Calculations on ordered In0.4Ga0.2Al0.4Sb (R3m) (+1% uniaxial strain along [1-100]) with PET-MAD-S 1.6 (machine-learned potential) yield a volume of 31.7 Å³/atom.
Calculations on HfTiN (Cmmm) (-1.5% uniaxial strain along [100]) with GGA-PBEsol yield a volume of 13.4 Å³/atom.
With WC, we obtain for vacancy-ordered double perovskite Rb2SnBr6 (Fm-3m) a calculated band gap of 1.08 eV.
Calculations on InGaAlP3 (Imm2) with GFN1-xTB (tight binding) (remark: without LO-TO splitting) yield a highest zone-center phonon of 380 cm-1.
Calculations on L12 Ni3Fe (Pm-3m) with rev-vdW-DF2 yield a volume of 10.9 Å³/atom. As measured, it has a volume of 11.14 Å³/atom (diffraction).
With GGA-PBE, we obtain for Ti2Rh5Cu2Al5 (P4mm) (remark: doubtful) a largest spin moment on one atom of 0.238 μB.
With GGA-PBEsol, we obtain for corundum-type In2O3 (R-3c) (remark: doubtful: it includes the strain energy of another functional's geometry) a formation energy of -1.57 eV/atom. Measurements on it find a formation enthalpy of -925.92 kJ/mol (α, 298 K).
Calculations on RhCo (P-6m2) with r2SCAN meta-GGA yield a density of states within about 0.4 eV of the Fermi level of 1.006 states/eV per atom, a spin polarisation near the Fermi level of -30.60 % and a largest spin moment on one atom of 2.006 μB.
Calculations on NbCo2 (P-3m1) with GGA-PBEsol yield a density of 9.018 g/cm³, a mean distance to the nearest neighbour of 2.484 Å, a lattice constant a of 2.643 Å, a lattice constant c of 6.413 Å and a mean distance from the Nb site to its 12 nearest neighbours of 2.693 Å.
Calculations on TiMo2ReS8 (P3m1) (+3% biaxial strain in the (0001) plane, other dimensions held) with PBE+D3(BJ) yield a mean distance to the nearest neighbour of 2.421 Å, a shortest distance from Re to its first shell of neighbours of 2.390 Å and a longest distance from Re to its first shell of neighbours of 2.400 Å.
With GGA-PBEsol, we obtain for GeZrO4 (Cmmm) (+2% uniaxial strain along [010], other dimensions held) an energy relative to the unstrained cell of 5.893 meV/atom and a uniaxial stress, positive in tension of 8.762 GPa.
With SCAN, we obtain for TiW3 (C2/m) a density of states within about 0.2 eV of the Fermi level of 0.680 states/eV per atom.
With SevenNet-l3i5 (machine-learned potential), we obtain for Ba3SiO (Pm-3m) a formation energy of -1.17 eV/atom.
With GGA-PBEsol, we obtain for Pd4BC (I422) a volume of 11.6 Å³/atom.
With GGA-PBE, we obtain for GeHf3O8 (C2) a bulk modulus of 83 GPa.
Calculations on RbYSn2O6 (I-42m) with MACE-MPA-0 (machine-learned potential) yield a volume of 13.5 Å³/atom.
With HSE06@PBE, we obtain for HfS2 (P63mc) a calculated smallest direct gap of 2.910 eV.
Calculations on pyrite-type PtSb2 (Pa-3) with GGA-PBEsol yield a formation energy of -0.50 eV/atom. In experiments on PtSb2 (Pa-3), the formation enthalpy is -159.6 kJ/mol (powder, high-temperature direct synthesis calorimetry).
With GGA-PBEsol, we obtain for AgIn (P-6m2) (+3% biaxial strain in the (0001) plane) a lowest optical phonon at the zone centre (negative if imaginary) of 77.53 cm⁻¹.
Calculations on ScAg2NiF7 (Imma) with PBE+U yield a largest spin moment on one atom of 1.840 μB.
With GGA-PBE, we obtain for Mg2PI (P3m1) a calculated band gap of 1.99 eV.
With rVV10, we obtain for CoCl2 (P-3m1) (on the lattice of CoBr2) (remark: without LO-TO splitting) a highest zone-center phonon of 220 cm-1.
With GGA-PBEsol, we obtain for Ta2Br (C2/m) a volume of 18.6 Å³/atom.
With SevenNet-0 (machine-learned potential), we obtain for ordered TlSn0.5Ge0.5Cl3 (Pm) (remark: without LO-TO splitting) a highest zone-center phonon of 288 cm-1.